Compound, Space group, System, Functional, Remark, Result, experimental value
Ca2Nb2SnGe, Cmcm, -, HSE, -, density of states within about 0.4 eV of the Fermi level 0.522 states/eV per atom, -
ZrSnSSe₃, -, nanosheet, HSE, -, calculated smallest direct gap 1.251 eV, -
Ag-Pt-Au compound AgPtAu₆, I4/mmm, on the lattice of MgPtAu6, GGA-PBEsol, -, elastic constant C33 200.8 GPa; elastic constant C44 36.17 GPa; Poisson's ratio (Hill average) 0.426; longitudinal speed of sound in a polycrystal 3.433 km/s; transverse speed of sound in a polycrystal 1.233 km/s; elastic Debye temperature 163.5 K, -
C₄N₅S₃, P-1, at 4 GPa, rVV10, -, volume 11.9 Å³ per atom, "C4N5S3 (P-1) at ambient pressure: volume = 13.91 Å³/atom (293 K, diffraction)"
Be₂Ge₂P₃As, C2, -, GGA-PBEsol, -, hole mass (harmonic mean over directions) 0.242 m_e; shear modulus (Hill average) 62.31 GPa; Young's modulus (Hill average) 150.6 GPa; Poisson's ratio (Hill average) 0.208; longitudinal speed of sound in a polycrystal 6.619 km/s, -
Ti-Cr-Nb compound TiCrNb₁₆, C2/m, -, mBEEF, -, density of states within about 0.4 eV of the Fermi level 1.369 states/eV per atom, -
magnesium tetraboride, Pnma, "+3.6% biaxial strain in the (001) plane, other dimensions held", mBJ, -, calculated smallest direct gap 0.670 eV, -
C₇H₃ClN₂O₂, P-1, -0.8% uniaxial strain along [010], HSE06+D3, -, calculated band gap 3.88 eV, -
CsCl-type RhFe, -, on the lattice of RhGa, DFT-LDA, -, bulk modulus 193 GPa, -
Mg₃RuPd₂InPb₂, Amm2, on the lattice of Mg3RuPd2InGe2, GGA-PBEsol, -, shear modulus (Hill average) 45.85 GPa; Young's modulus (Hill average) 126.0 GPa; Poisson's ratio (Hill average) 0.374; longitudinal speed of sound in a polycrystal 4.731 km/s; transverse speed of sound in a polycrystal 2.122 km/s; elastic Debye temperature 279.4 K, -
MgZrHg, P4/nmm, -, BEEF-vdW, -, formation energy -0.05 eV per atom, -
PbMgSeTe, Pmn2₁, -, GGA-PBEsol, without LO-TO splitting, highest zone-center phonon 271 cm⁻¹, -
MgSc2O4, Cmce, on the lattice of MgLu2O4, mBEEF, -, calculated smallest direct gap 3.772 eV, -
HfSn4Se10, P-3m1, -0.5% biaxial strain in the (0001) plane, r²SCAN+D3(BJ), -, calculated smallest direct gap 1.236 eV, -
In₂PAs, P-4m2, -, CHGNet 0.3.0 (machine-learned potential), without LO-TO splitting, highest zone-center phonon 207 cm⁻¹, -
palladium sulfide, P6₃/mmc, -1% biaxial strain in the (0001) plane, r²SCAN, -, "density of states within about 0.2 eV of the Fermi level 0.500 states/eV per atom; energy relative to the unstrained cell 1.554 meV/atom; mean in-plane stress, positive in tension -1.571 GPa", -
YAu2Zn5, Immm, -0.75% biaxial strain in the (001) plane, PET-OMAD-S (machine-learned potential), -, "energy relative to the unstrained cell 0.674 meV/atom; mean in-plane stress, positive in tension -0.837 GPa", -
La₆In₂C (lanthanum indium carbide), Fm-3m, at 3 GPa, r²SCAN, -, lattice constant a 10.10 Å; density 6.928 g/cm³; mean distance to the nearest neighbour 2.741 Å; shortest distance from C to its first shell of neighbours 2.504 Å; longest distance from C to its first shell of neighbours 2.504 Å; change in volume -6.913 %, -
Sc-Ag compound ScAg₅, C2/m, -, GGA-PBEsol, -, formation energy -0.13 eV per atom, -
tin dioxide, C2/m, on the lattice of PbO2, r²SCAN, -, mean distance to the nearest neighbour 2.123 Å; mean distance from the Sn site to its 6 nearest neighbours 2.162 Å, -
RbKCu₂F₆ (rubidium potassium copper fluoride), I422, at 4 GPa, GGA-PBEsol, doubtful, magnetic moment 0.03 μB per atom, -
Sr₂BiI (strontium bismuth iodide), R-3m, -, r²SCAN, -, formation energy -1.54 eV per atom, -
HgZn₃Se₃Te, P3m1, -, GGA-PBEsol, -, bulk modulus 55 GPa, -
NiAgAs (nickel silver arsenide), F-43m, -, optB88-vdW, -, calculated band gap 0.00 eV, -
Au2Co2TeO6, C2/m, on the lattice of Ag2Co2TeO6, HSE, -, largest spin moment on one atom 2.708 μB, -
HfAg, P4/nmm, -, vdW-DF2, -, bulk modulus 96 GPa, -
BaLaFeSnO₆, Pc, spins alternating (001) planes, TASK, -, largest spin moment on one atom 4.225 μB, -
HfTiMoPd, P4mm, -, r²SCAN+rVV10, -, density of states within about 0.2 eV of the Fermi level 0.624 states/eV per atom; mean Fermi velocity 3.984 10⁵ m/s, -
Cs-K-Zn-Pb compound CsKZnPb, Ama2, on the lattice of CsKCdPb, GGA-PBEsol, -, elastic Debye temperature 91.58 K, -
CuIn2S4, P63mc, -, PBEsol+D3(BJ), -, magnetic moment 0.00 μB per atom, -
Sr-Ni-Pd-In compound Sr₄Ni₃PdIn₄, Pm, "+2% biaxial strain in the (010) plane, other dimensions held", SevenNet-l3i5 (machine-learned potential), -, "energy relative to the unstrained cell 4.699 meV/atom; mean in-plane stress, positive in tension 1.466 GPa", -
body-centered cubic silver, -, -, GGA-PBEsol, -, volume 16.8 Å³ per atom, Ag (Fm-3m): volume = 16.87 Å³/atom (diffraction)